Computed values

With PBEsol, we obtain for ordered ZnSe$_{0.75}$Te$_{0.25}$ (I-42m, #121) (remark: doubtful) an average high-frequency dielectric constant of 7.932 and a n$_{avg}$ (long-wavelength limit, mean over directions) of 2.816.
With HSEsol, we obtain for La$_{5}$YAu$_{4}$In$_{2}$ (I4mm, #107) (constrained to the La$_{5}$YAu$_{4}$Ag$_{2}$ lattice) a calculated E$_{g}$ of 0.00 eV.
With HSE06, we obtain for ZrPd$_{2}$Mg (Fm-3m, #225) an average DOS within approximately ±0.2 eV of the Fermi level of 0.525 states/eV per atom.
Calculations on CoCu$_{7}$ (Fm-3m, #225) with PET-OMat-S (machine-learned potential) (remark: not the ground state) yield a Voigt–Reuss–Hill shear modulus of 52.74 GPa, a polycrystalline Young's modulus (Hill) of 141.3 GPa, an elastic constant C$_{11}$ of 182.5 GPa, an elastic constant C$_{12}$ of 129.2 GPa, an elastic constant C$_{44}$ of 83.09 GPa and a Poisson's ratio ν$_{H}$ in the Hill approximation of 0.340.
With PET-OMAD-S (machine-learned potential), we obtain for BaYAgTe$_{3}$ (Cmcm, #63) a bulk modulus of 36 GPa.
With r2SCAN, we obtain for SrPt$_{3}$In$_{2}$ (P6/mmm, #191) a calculated E$_{g}$ of 0.00 eV.
Calculations on Li$_{2}$GaF$_{5}$ (P4/mmm, #123) with PBEsol+D3(BJ) yield a formation energy per atom of -2.48 eV per atom.
Calculations on Hf2N2Se (P63/mmc) with HSE06 yield a calculated smallest direct gap of 2.837 eV and a directional harmonic mean hole mass ⟨1/m$_{h}$*⟩⁻¹ of 0.397 mₑ.
Calculations on Sn3GeS6Se2 (P3m1) with optB86b-vdW (remark: doubtful: it includes the strain energy of another functional's geometry) yield a formation energy per atom of -0.42 eV per atom.
Calculations on AgCu3Ga2 (P3m1) with r2SCAN yield a calculated E$_{g}$ of 0.00 eV.
Calculations on CdHg4Te5 (R3m) with HISS yield a calculated E$_{g}$ of 0.48 eV. In experiments on CdHg4Te5 (alloy, F-43m), the band gap is 0.15 eV (295 K, standard empirical value).
With PBEsol, we obtain for Cs$_{2}$Ca$_{2}$AsP (P4mm, #99) a volume per atom of 34.7 A^3/atom.
Calculations on CaGaAlSe$_{2}$S$_{2}$ (P2$_{1}$, #4) with HSE06 yield a calculated E$_{g}$ of 2.33 eV.
Calculations on Cd3ZnSe4 (R3m) with PBE0+SOC yield a calculated smallest direct gap of 2.044 eV.
Calculations on α-cristobalite GeO2 (P41212) with PBEsol yield a lowest zone-center optical phonon frequency (negative if imaginary) of 69.49 cm^-1 and a κ$_{lat}$ ⊥ c at 300 K of 4.648 W/mK. When GeO2 (P42/mnm) is measured, the thermal conductivity is 52.9 W/(m K) (film, 1100 nm, along c, 300 K, time-domain thermoreflectance).
With HSE12, we obtain for MgZnSSe (Pmm2, #25) (-1% (001) biaxial strain) a calculated smallest direct gap of 3.524 eV, an E$_{strain}$ of 1.149 meV/atom and an average in-plane stress (tensile positive) of -0.719 GPa.
Calculations on Ti3Te2Se (R32) (on the lattice of Zr3Te2Se) with HISS yield a lowest zone-center optical phonon frequency (negative if imaginary) of -75.01 cm^-1.
Calculations on TiMoRu$_{2}$ (Cmcm, #63) with PET-OMat-S (machine-learned potential) yield a volume per atom of 14.8 A^3/atom.
Calculations on Mg$_{4}$HgS$_{2}$Se$_{3}$ (R3m, #160) (+3.6% [11-20]/[0001] shear strain) with PBEsol yield an E$_{strain}$ of 1.405 meV/atom and a σ$_{shear}$ of 0.496 GPa.
Calculations on GaAlS$_{2}$Se (Cm, #8) with SG4 yield a bulk modulus of 32 GPa.
With SOGGA11, we obtain for AlBiO$_{4}$ (Cmmm, #65) a calculated E$_{g}$ of 0.52 eV.
Calculations on Au2CdSiSeTe3 (Cm) with LDA yield a formation energy per atom of -0.10 eV per atom.
With r2SCAN, we obtain for Al$_{4}$GeO$_{8}$ (C2/m, #12) a CBM effective mass of 0.43 mₑ.
Calculations on Ba$_{2}$ZrSnO$_{6}$ (Fm-3m, #225) (at 6 GPa) with PBEsol yield a calculated E$_{g}$ of 4.51 eV. In experiments on BaZr0.5Sn0.5O3 (alloy, Pm-3m) at ambient pressure, the band gap is 4.2 eV (UV-vis diffuse reflectance at room temperature).
Calculations on Tl2Se (P-3m1) (on the lattice of In2Se) with r2SCAN (remark: without LO-TO splitting) yield a highest phonon wavenumber at q = 0 (without LO–TO splitting) of 121 cm^-1.
With r2SCAN, we obtain for V$_{7}$W (I4/mmm, #139) (remark: without LO-TO splitting) a highest phonon wavenumber at q = 0 (without LO–TO splitting) of 280 cm^-1.
Calculations on HfRh$_{2}$Fe (P4/mmm, #123) with HSE12 (remark: not the ground state; doubtful: the cell isn't fully relaxed) yield a magnetic moment per atom of 0.99 Bohr magnetons per atom.
Calculations on Y$_{2}$AsTe (R-3m, #166) with PBEsol yield an average DOS within approximately ±0.2 eV of the Fermi level of 0.369 states/eV per atom, an average band velocity magnitude at E$_{F}$ of 6.258 10⁵ m/s, a Voigt–Reuss–Hill shear modulus of 45.29 GPa, a polycrystalline Young's modulus (Hill) of 112.9 GPa, an elastic constant C$_{11}$ of 132.6 GPa and an elastic constant C$_{12}$ of 36.91 GPa.
Calculations on Ca$_{2}$CuGa (Fm-3m, #225) with PBEsol+D3 yield a lowest zone-center optical phonon frequency (negative if imaginary) of 80.71 cm^-1.
Calculations on PbO (Pnma, #62) with LDA yield a calculated E$_{g}$ of 1.54 eV. As measured, PbO (P4/nmm) has a band gap of 1.94 eV (300 K, optical absorption).
Calculations on La$_{2}$Co$_{4}$Sb$_{3}$As (Amm2, #38) with r2SCAN+rVV10 yield a volume per atom of 19.4 A^3/atom.
Calculations on Ti$_{3}$Mn (Immm, #71) with PBEsol yield a volume per atom of 14.7 A^3/atom.